Task: estimate the MACE-MPA-0 (machine-learned potential) result for orthorhombic Y-Ga compound YGa [No. 63].
Answer: lowest optical phonon at the zone centre (negative if imaginary) 81.65 cm⁻¹

Q: What does LDA give for rhombohedral CuGeAsTe [No. 160]?
A: The lowest optical phonon at the zone centre (negative if imaginary) is 46.07 cm⁻¹.

Task: estimate the HSE06 result for orthorhombic cesium calcium tantalum oxide CsCa2TaO5 [No. 71].
Answer: calculated smallest direct gap 4.920 eV, shear modulus (Hill average) 60.55 GPa, Young's modulus (Hill average) 154.3 GPa, Poisson's ratio (Hill average) 0.274, longitudinal speed of sound in a polycrystal 5.788 km/s and transverse speed of sound in a polycrystal 3.228 km/s

Task: estimate the WC result for tetragonal Zn-Sn compound ZnSn3 [No. 139] (remark: doubtful).
Answer: density of states within about 0.2 eV of the Fermi level 0.468 states/eV per atom and mean Fermi velocity 11.69 10⁵ m/s

Task: estimate the r2SCAN result for cubic Hf-Fe-Ir-In compound HfFeIrIn [No. 216] (-1.2% equibiaxial strain in (110)).
Answer: volume 15.7 Å³/atom

Task: estimate the PET-OMat-S (machine-learned potential) result for monoclinic InGa2BSb3P [No. 8] (+2% equibiaxial strain in (010)).
Answer: energy relative to the unstrained cell 6.176 meV/atom and mean in-plane stress, positive in tension 1.864 GPa

In experiments on SiS2 (bulk chain structure of edge-sharing tetrahedra, Ibam), the highest zone-centre phonon is 630 cm⁻¹ (Raman).
Task: estimate the HSE06+D3 result for HP1-silicon disulfide [No. 14] (remark: without LO-TO splitting).
Answer: top optical phonon 617 cm-1

Task: estimate the r²SCAN+rVV10 result for monoclinic lutetium copper silver oxide Lu3Cu2AgO6 [No. 12] (remark: doubtful).
Answer: hole mass (harmonic mean over directions) 4.486 m_e

Experimentally, Mg2SiO4 (forsterite, Pnma) has a band gap of 8.8 eV.
Q: What does HSE06 give for Mg2SiO4 [P-3m1]?
A: The calculated band gap is 6.67 eV.

Task: estimate the SevenNet-l3i5 (machine-learned potential) result for Ag2ZnZrTe4 [I-4].
Answer: volume 33.6 Å³/atom

Task: estimate the PBEsol result for Zr4Si2CN [P-3m1] (-2.25% biaxial strain in the (0001) plane).
Answer: volume 15.0 Å³/atom

Q: What does DD-PBE0 give for cubic Li-Zr-Pt-Ga compound LiZrPtGa [No. 216] (+4.5% equibiaxial strain in (001))?
A: The calculated band gap is 1.39 eV.

Q: What does HSE06 give for tetragonal La-Ir-Al compound LaIrAl3 [No. 107]?
A: The lowest optical phonon at the zone centre (negative if imaginary) is 69.51 cm⁻¹.

Task: estimate the BEEF-vdW result for MgHg4S4Se [R3m] (+1.6% biaxial strain in the (0001) plane) (remark: without LO-TO splitting).
Answer: top optical phonon 335 cm-1

Q: What does PBEsol give for tetragonal molybdenum cobalt silicide Mo4CoSi [No. 97]?
A: The lowest optical phonon at the zone centre (negative if imaginary) is 123.0 cm⁻¹, the resistivity from phonons at 300 K (in the basal plane) is 77.91 μΩ cm, the resistivity from phonons at 300 K (along c) is 92.78 μΩ cm, the electron-phonon coupling constant λ is 0.616 and the electrons' mean free path at 300 K is 1.951 nm.

Experimentally, Ag2O (Pn-3m) has a formation enthalpy of -31.05 kJ/mol (298.15 K).
Q: What does RPA@r²SCAN give for Ag2O [P42/mnm]?
A: The energy of formation is 0.00 eV/atom.